{"compound": "B2 Ca1 O6 Ti1", "space_group": "R-3, #148", "method": "r²SCAN", "r2SCAN phonon thermal conductivity in the a direction at 300 K from Boltzmann transport theory [W/mK]": 10.33, "BTE-calculated b-direction phonon thermal conductivity κph at 300 K in r2SCAN [W/mK]": 10.33, "κL,c(300 K) from DFT (r2SCAN) + phonon BTE [W/mK]": 6.15, "MFP below which phonons contribute 50% of κ_lat at 300 K (r²SCAN, BTE) [nm]": 22.5, "mean κ_lat at 300 K with no phonon–isotope scattering (r2SCAN phonon BTE) [W/mK]": 9.06, "four-phonon contribution to the total scattering rate of heat-carrying phonons at 300 K (BTE, r2SCAN) [%]": 4.7}
{"compound": "Sc3Cu2Ga", "space_group": "P-3m1", "method": "r²SCAN", "crystal density [g/cm3]": 5.23, "decomposition energy ΔEd (compound minus competing phases) [meV atom⁻¹]": 7, "cohesive energy [eV/atom]": 4.20, "density of states at the Fermi energy [per eV per atom]": 0.73}
{"compound": "(2 1 0) ordered Mg0.75Cd0.25S surface", "space_group": "P-43m, #215", "method": "r²SCAN", "surface formation energy [J/m2]": 0.85}
{"compound": "BaMnS2", "space_group": "Pnma", "method": "r²SCAN", "average volume per atom [Å3/atom]": 25.4}
{"compound": "ordered InTe0.5Se0.5", "space_group": "R3m, #160", "method": "HSEsol", "remark": "without LO-TO splitting", "maximum zone-center phonon frequency (no LO-TO splitting) [cm^-1]": 218}
{"compound": "Ca2Ta2O7", "space_group": "Fd-3m", "method": "r²SCAN", "crystal density [g/cm3]": 6.48, "decomposition energy ΔEd (compound minus competing phases) [meV atom⁻¹]": 15, "cohesive energy [eV/atom]": 6.95}
{"compound": "chalcopyrite MgSnP2", "system": "bands: hse06, direction: fastest, kelvin: 300, field: 100, length: 50, height: 0.02", "method": "ensemble Monte Carlo (on r2SCAN's valleys corrected by HSE06, with an input set by hand)", "remark": "with an input chosen by hand", "maximum electron drift velocity [10⁷ cm/s]": 0.61, "electric field to reach 90% of the maximum electron drift velocity [kV/cm]": 91, "percentage fall in electron velocity from its maximum on doubling the field [%]": 4, "electron vd (100 kV/cm) [10⁷ cm/s]": 0.57, "average electron energy at 100 kV/cm [eV]": 0.094, "average electron transit velocity for the first 50 nm traveled in a 100 kV/cm field [10⁷ cm/s]": 0.57}
{"compound": "Co4 Fe1", "space_group": "I4/m, #87", "method": "r²SCAN", "average volume per atom [Å3/atom]": 11.0}
{"compound": "HoPO4", "space_group": "I41/amd", "method": "r2SCAN+rVV10", "remark": "4f levels left out", "computed energy band gap [eV]": 6.88}
{"compound": "Lu2 O6 W1", "space_group": "P212121, #19", "system": "temperature: 300", "method": "Boltzmann equation in the hybrid HSE06", "average κL at 300 K (HSE06, BTE) [W/mK]": 2.81, "lattice thermal conductivity along the least conductive direction at 300 K (BTE, HSE06) [W/mK]": 2.64, "ratio of largest to smallest principal lattice thermal conductivity at 300 K from the phonon Boltzmann equation at the HSE06 level": 1.11, "avg. phonon linewidth/frequency (300 K, BTE, HSE06) [%]": 2.66, "coherence fraction κC/κL at 300 K (HSE06, BTE) [%]": 15.06}
{"compound": "MgPd2", "space_group": "Pnma", "method": "r2SCAN+rVV10", "net magnetic moment μ [μB per atom]": 0.00}
{"compound": "Cd1 In5 Tm2", "space_group": "P4/mmm, #123", "method": "r²SCAN", "remark": "4f levels left out", "computed energy band gap [eV]": 0.00}
{"compound": "double perovskite Sr2ScTaO6", "space_group": "P21/c, #14", "method": "r²SCAN", "computed energy band gap [eV]": 4.03}
{"compound": "(1 1 2) Mg2 Pt1 Si2 surface", "space_group": "C2/m, #12", "method": "r²SCAN", "work function φ [eV]": 4.26}
{"compound": "Fe5Al6", "space_group": "Immm", "system": "(123) surface", "method": "r2SCAN+rVV10", "work function φ [eV]": 4.65}
{"compound": "VMoO5 (vanadyl molybdate)", "space_group": "P4/n, #85", "method": "Boltzmann equation in r2SCAN+U+rVV10", "remark": "without scattering by spins", "smallest principal value of the lattice thermal conductivity tensor at 300 K from the Boltzmann transport equation with r²SCAN+U [W/mK]": 2.93, "lattice thermal conductivity anisotropy κ_max/κ_min at 300 K (r2SCAN+U, BTE)": 2.43, "average lattice thermal conductivity at 300 K from the Boltzmann transport equation with r2SCAN+U [W/mK]": 5.72, "average lattice thermal conductivity at 300 K for a grain size of 20 nm (r2SCAN+U+rVV10) [W/mK]": 2.8}
{"compound": "YHfF7", "space_group": "P21", "method": "r2SCAN0", "remark": "without LO-TO splitting", "maximum zone-center phonon frequency (no LO-TO splitting) [cm^-1]": 659}
{"compound": "Al3 Ba1 Si1", "space_group": "I4mm, #107", "method": "r2SCAN, from the optical spectrum", "plasma frequency ωp of the free electrons [eV]": 4.29}
{"compound": "MgTa2O6", "space_group": "P42/mnm", "method": "r2SCAN with independent particles and HSE06's gap, at long wavelengths", "long-wavelength birefringence in the independent-particle approximation": 0.088, "long-wavelength refractive index (IPA)": 2.10, "experiment": "refractive index 2.07 (in the basal plane, direct focusing in a polarizing microscope)"}
{"compound": "kesterite Ag2ZnSiS4", "method": "HSE", "computed energy band gap [eV]": 2.88, "experiment": "Ag2ZnSiS4 (Pc): optical gap 3.28 eV"}
{"compound": "YNiF5", "space_group": "C2/c", "method": "Boltzmann equation in the hybrid HSE06", "remark": "without scattering by spins", "ratio of largest to smallest principal lattice thermal conductivity at 300 K from the phonon Boltzmann equation at the HSE06 level": 1.92, "lattice thermal conductivity along the least conductive direction at 300 K (BTE, HSE06) [W/mK]": 3.72, "average κL at 300 K (HSE06, BTE) [W/mK]": 5.06, "HSE06 mean lattice thermal conductivity κ_lat at 300 K including boundary scattering in 20 nm grains [W/mK]": 2.88}
{"compound": "Cr1 S4 Ti1 V1", "space_group": "Cm, #8", "method": "r²SCAN", "MFP below which phonons contribute 50% of κ_lat at 300 K (r²SCAN, BTE) [nm]": 54.8, "four-phonon contribution to the total scattering rate of heat-carrying phonons at 300 K (BTE, r2SCAN) [%]": 5.7}
{"compound": "Ba1 O7 Te3", "space_group": "P21/c, #14", "method": "r2SCAN with the gap of HSE06, with independent particles", "max. principal optical refractive index extrapolated to zero photon energy": 2.06, "effective single-oscillator energy [eV]": 8.0}
{"compound": "(1 1 -2) I1 O5 Sm1 surface", "space_group": "C2/c, #15", "method": "r2SCAN+rVV10", "remark": "4f levels left out", "valence band maximum below the vacuum level [eV]": 7.05}